First-principles data

- PtN2O2 [R-3m, no. 166], biaxial ε_∥ = +4.5%, (0001) plane: HSE06+D3 lattice parameter a 3.262 Å, ρ 5.809 g cm⁻³, average nearest-neighbor distance 1.676 Å, minimum distance from Pt to its nearest neighbors 2.058 Å, distance from platinum to the furthest atom in its first coordination sphere 2.058 Å, perpendicular strain ε_⊥ along the (0001) normal -3.096 %
- copper(I) tetracyanoborate (CuBC4N4) [P-43m, no. 215], biaxial ε_∥ = -1.2%, (111) plane: DFT-r2SCAN lattice parameter a 5.375 Å, ρ 1.909 g cm⁻³, average nearest-neighbor distance 1.271 Å, minimum distance from B to its nearest neighbors 1.581 Å, distance from boron to the furthest atom in its first coordination sphere 1.581 Å, perpendicular strain ε_⊥ along the (111) normal 1.772 % [measured: unstrained CuBC4N4 (P-43m): density 1.849 g/cm³ (from X-ray cell); unstrained CuBC4N4 (P-43m): a = 5.431 Å (X-ray diffraction)]
- NaLi3B2F10 [C2/m, no. 12], biaxial ε_∥ = +0.5%, (001) plane: DFT-HSE06 lattice parameter a 12.97 Å, b 5.379 Å, ρ 2.380 g cm⁻³, average nearest-neighbor distance 1.617 Å, minimum distance from F to its nearest neighbors 1.392 Å, distance from fluorine to the furthest atom in its first coordination sphere 1.983 Å
- LaYNi4In2 [P-6m2, no. 187]: DFT-r2SCAN lattice parameter a 4.402 Å, c 8.955 Å, ρ 7.647 g cm⁻³, average nearest-neighbor distance 2.650 Å
- cesium tin bromide (CsSnBr3) [I4/mcm, no. 140]: DFT-HSE06 lattice parameter a 8.207 Å, c 11.81 Å, ρ 4.103 g cm⁻³, average nearest-neighbor distance 3.118 Å
- BiInSb2S6 [Cm, no. 8], at a pressure of 4 GPa: r2SCAN+D3(BJ) lattice parameter a 17.63 Å, b 3.826 Å, c 6.702 Å, ρ 5.623 g cm⁻³, average nearest-neighbor distance 2.599 Å, minimum distance from S to its nearest neighbors 2.496 Å
- Zr6Ta3Ir2Rh [Cmmm, no. 65], biaxial ε_∥ = +0.75%, (100) plane: DFT-PBEsol lattice parameter a 4.614 Å, b 14.06 Å, c 6.871 Å, ρ 11.76 g cm⁻³, average nearest-neighbor distance 2.849 Å, minimum distance from Ta to its nearest neighbors 2.935 Å
- Nb3VSe2 [P4mm]: r2SCAN+D3(BJ) lattice parameter a 3.334 Å, c 9.752 Å, ρ 7.469 g cm⁻³, average nearest-neighbor distance 2.668 Å, V–neighbour distance averaged over the 14 closest atoms 2.959 Å
- MgMnGe [P4/nmm, no. 129]: DFT-r2SCAN lattice parameter a 4.020 Å, c 6.526 Å, ρ 4.783 g cm⁻³, average nearest-neighbor distance 2.625 Å, Ge–neighbour distance averaged over the 4 closest atoms 2.568 Å [measured: a = 3.949 Å (powder, neutron diffraction at low temperature)]
- V5Cu [Cmmm, no. 65]: DFT-r2SCAN lattice parameter a 4.282 Å, b 12.02 Å, c 3.023 Å, ρ 6.794 g cm⁻³, average nearest-neighbor distance 2.492 Å
- ordered Ta0.5Nb0.5As2 [Cm, no. 8], +1.5% strain applied along the [001] axis: DFT-r2SCAN lattice parameter a 9.381 Å, b 3.409 Å, c 7.935 Å, ρ 8.675 g cm⁻³, average nearest-neighbor distance 2.607 Å, minimum distance from Ta to its nearest neighbors 2.667 Å
- InAsS [P21/m]: DFT-r2SCAN lattice parameter a 4.026 Å, b 3.882 Å, c 8.517 Å, ρ 5.553 g cm⁻³, average nearest-neighbor distance 2.534 Å, β (conventional cell) 94.77 degrees
- silica (SiO2) [C2221, no. 20]: DFT-r2SCAN lattice parameter a 4.933 Å, b 8.820 Å, c 8.209 Å, ρ 2.235 g cm⁻³, average nearest-neighbor distance 1.607 Å, minimum distance from Si to any other atom 1.602 Å [measured: a = 5.034, b = 8.755, c = 8.212 Å (diffraction, on the paper's own axes), density 2.26 g/cm³ (α-tridymite, natural mineral)]
- BeZnGe2P2As2 [P1, no. 1]: DFT-HSE06 lattice parameter a 5.427 Å, b 5.428 Å, c 6.619 Å, ρ 4.498 g cm⁻³, average nearest-neighbor distance 2.269 Å
- ScAgO2 [P63/mmc, no. 194], at a pressure of 12 GPa: DFT-r2SCAN lattice parameter a 3.111 Å, c 12.25 Å, ρ 5.978 g cm⁻³, average nearest-neighbor distance 2.039 Å, minimum distance from Ag to its nearest neighbors 2.028 Å, distance from silver to the furthest atom in its first coordination sphere 2.028 Å
- Ta2CN [Amm2, no. 38]: DFT-r2SCAN lattice parameter a 5.871 Å, b 9.134 Å, c 5.263 Å, ρ 13.69 g cm⁻³, average nearest-neighbor distance 2.099 Å
- Na2PtS2 [Cmc21]: DFT-r2SCAN lattice parameter a 3.560 Å, b 10.37 Å, c 10.84 Å, ρ 5.065 g cm⁻³, average nearest-neighbor distance 2.564 Å
- GaScIn2N4 [Cm, no. 8], biaxial ε_∥ = -1%, (100) plane: DFT-HSE06 lattice parameter a 10.57 Å, b 3.163 Å, c 5.471 Å, ρ 7.375 g cm⁻³, average nearest-neighbor distance 2.188 Å, minimum distance from N to its nearest neighbors 2.144 Å
- NbCo2Cu [Immm]: DFT-PBEsol lattice parameter a 4.074 Å, b 4.076 Å, c 5.794 Å, ρ 9.468 g cm⁻³, average nearest-neighbor distance 2.500 Å, Nb–neighbour distance averaged over the 8 closest atoms 2.500 Å
- ordered Si0.5Sn0.5 [P-6m2, no. 187], at a pressure of 1.5 GPa: DFT-HSE06 lattice parameter a 4.195 Å, c 6.928 Å, ρ 4.617 g cm⁻³, average nearest-neighbor distance 2.466 Å, minimum distance from Si to its nearest neighbors 2.354 Å, distance from silicon to the furthest atom in its first coordination sphere 2.578 Å
- WAlO4 [C2/m, no. 12], biaxial ε_∥ = +2%, (001) plane: DFT-HSE06 lattice parameter a 9.278 Å, b 5.821 Å, c 4.467 Å, ρ 7.572 g cm⁻³, average nearest-neighbor distance 1.904 Å, minimum distance from O to its nearest neighbors 1.893 Å [measured: WAlO4 (C2/m): a = 9.069, b = 5.705, c = 4.541 Å (X-ray diffraction, on the paper's own axes); unstrained WAlO4 (C2/m): density 7.69 g/cm³ (single crystal)]
- Hf2S [P63/mmc], -1.5% biaxial strain in the (0001) plane: DFT-r2SCAN lattice parameter a 3.331 Å, c 11.86 Å, ρ 11.34 g cm⁻³, average nearest-neighbor distance 2.622 Å, minimum distance from S to its nearest neighbors 2.622 Å, distance from sulfur to the furthest atom in its first coordination sphere 2.622 Å [measured: unstrained Hf2S (P63/mmc): density 11 g/cm³ (x-ray); unstrained Hf2S (anti-2Ha-NbS2 type, P63/mmc): a = 3.37, c = 11.79 Å]
- In4NSb3 [Pmm2, no. 25]: DFT-r2SCAN lattice parameter a 4.334 Å, b 8.861 Å, c 6.057 Å, ρ 5.986 g cm⁻³, average nearest-neighbor distance 2.504 Å, Sb–neighbour distance averaged over the 4 closest atoms 2.820 Å
- aluminum phosphide (AlP) [P42/mnm, no. 136]: DFT-r2SCAN lattice parameter a 6.643 Å, c 3.898 Å, ρ 2.238 g cm⁻³, average nearest-neighbor distance 2.355 Å, Al–neighbour distance averaged over the 4 closest atoms 2.372 Å [measured: AlP (cubic, F-43m): density 2.4 g/cm³ (300 K)]
- AgSnGaF6 [P312, no. 149], at a pressure of 10 GPa: DFT-r2SCAN lattice parameter a 5.676 Å, c 4.232 Å, ρ 5.770 g cm⁻³, average nearest-neighbor distance 1.977 Å, minimum distance from Sn to its nearest neighbors 2.323 Å, distance from tin to the furthest atom in its first coordination sphere 2.323 Å
- PtAu [R-3m, no. 166]: DFT-r2SCAN lattice parameter a 2.830 Å, c 14.09 Å, ρ 19.98 g cm⁻³, average nearest-neighbor distance 2.830 Å, Pt–neighbour distance averaged over the 12 closest atoms 2.846 Å
- ordered Ge0.5Si0.5O2 [Cmmm, no. 65], at a pressure of 8 GPa: DFT-r2SCAN lattice parameter a 5.985 Å, b 6.044 Å, c 2.760 Å, ρ 5.478 g cm⁻³, average nearest-neighbor distance 1.787 Å, minimum distance from Ge to its nearest neighbors 1.844 Å
- Fr2MnI2Cl4 [I4/mmm, no. 139], biaxial ε_∥ = +0.5%, (001) plane: DFT-r2SCAN lattice parameter a 8.168 Å, c 9.439 Å, ρ 4.728 g cm⁻³, average nearest-neighbor distance 2.723 Å, minimum distance from Mn to its nearest neighbors 2.281 Å, distance from manganese to the furthest atom in its first coordination sphere 2.281 Å
- ordered WS0.5Te1.5 [Cm, no. 8]: r2SCAN+rVV10 lattice parameter a 5.955 Å, b 3.438 Å, c 13.77 Å, ρ 9.218 g cm⁻³, average nearest-neighbor distance 2.625 Å, Te–neighbour distance averaged over the 3 closest atoms 2.711 Å
- rock-salt gallium nitride [Fm-3m, no. 225], biaxial ε_∥ = -3%, (111) plane: DFT-HSE06 lattice parameter a 4.140 Å, ρ 7.846 g cm⁻³, average nearest-neighbor distance 2.070 Å, minimum distance from Ga to its nearest neighbors 2.070 Å, distance from gallium to the furthest atom in its first coordination sphere 2.070 Å, perpendicular strain ε_⊥ along the (111) normal 1.029 % [measured: unstrained GaN (wurtzite, P63mc): density 6.1 g/cm³ (300 K)]
- Mg2LaZnP3 [P63/mmc, no. 194]: DFT-r2SCAN lattice parameter a 4.130 Å, c 21.55 Å, ρ 3.609 g cm⁻³, average nearest-neighbor distance 2.575 Å
- ZrVSi2O7 [C2, no. 5]: DFT-r2SCAN lattice parameter a 6.545 Å, b 8.500 Å, c 4.726 Å, ρ 4.008 g cm⁻³, average nearest-neighbor distance 1.709 Å, β (conventional cell) 102.0 degrees